Calculated properties

crystal	symmetry	case	method	longitudinal wave velocity of the polycrystalline aggregate [km/s]	shear sound speed (polycrystalline) [km/s]	Debye temperature (elastic) [K]	lab value
HfTiN	Pmn2$_{1}$	-	r2SCAN	6.093	3.483	480.0	-
α-elemental tin	Fd$\bar{3}$m	at 2 GPa	PET-OMAD-S (machine-learned potential)	3.450	1.735	180.2	Sn (I41/amd) at ambient pressure: transverse speed of sound 1.594 km/s (293 K); Sn (gray, Fd-3m) at ambient pressure: Debye temperature 210 K (calorimetric, low-temperature limit); Sn (white, I41/amd) at ambient pressure: longitudinal speed of sound 3.3 km/s (298 K)
Al$_{4}$AsN$_{3}$	P$\bar{4}$3m	-	PBEsol	8.160	4.381	619.1	-
WRuSi	F$\bar{4}$3m	-	r2SCAN	5.805	2.895	382.2	-
TaMo$_{3}$	Fm$\bar{3}$m	-	PBEsol	5.838	3.064	406.4	-
ScNi	Pm$\bar{3}$m	-	PET-OMAD-S (machine-learned potential)	5.528	2.872	386.3	-
zinc blende ZnS	F$\bar{4}$3m	-	PBEsol	5.460	2.862	356.1	longitudinal speed of sound 5.398 km/s (295 K, Voigt-Reuss-Hill average of measured elastic constants), transverse speed of sound 2.78 km/s (from the shear modulus and density), Debye temperature 315 K (cubic, 300 K)
Cs2RbI3	P-3m1	-	PBEsol	2.257	1.294	120.7	-
La$_{3}$YS$_{4}$	Pm$\bar{3}$m	-	PBEsol	5.214	2.821	327.2	-
pyrite-type osmium diselenide	-	-	PET-OMAD-S (machine-learned potential)	5.126	2.983	380.1	-
zinc-blende CdS	F-43m	+1% biaxial strain in the (111) plane	PBEsol	4.143	1.937	221.7	unstrained CdS (P63mc): longitudinal speed of sound 4.5 km/s (300 K), Debye temperature 215 K (from elastic constants, low-temperature limit, T = 0); unstrained CdS (wurtzite, P63mc): transverse speed of sound 1.84 km/s
HAlO$_{2}$	Pmn2$_{1}$	-1.5% biaxial strain in the (001) plane	PBEsol	10.65	6.654	1152	unstrained HAlO2 (Pmn21): longitudinal speed of sound 10.04 km/s (single crystal, 295 K, Brillouin scattering), transverse speed of sound 6.41 km/s (single crystal, 295 K, Brillouin scattering)
SiGe$_{3}$O$_{8}$	Immm	-	PBEsol	8.732	5.034	799.0	-
α-elemental tantalum	-	at 16 GPa	PET-OMAD-S (machine-learned potential)	3.911	1.377	183.6	Ta (Im-3m) at ambient pressure: transverse speed of sound 2036 m/s, or 2.036 km/s (293 K), Debye temperature 250 K (calorimetric, low-temperature limit); Ta (bcc, Im-3m): longitudinal speed of sound 4.146 km/s (zero-pressure term of linear pressure relation)
HfSn$_{3}$O$_{8}$	Immm	-	PBEsol	6.550	3.486	502.6	-
carbon	Fd$\bar{3}$m	at 3 GPa	PET-OMAD-S (machine-learned potential)	17.30	11.54	2117	C (diamond, Fd-3m) at ambient pressure: longitudinal speed of sound 17.5 km/s, transverse speed of sound 12300 m/s, Debye temperature 1860 K (approximate value)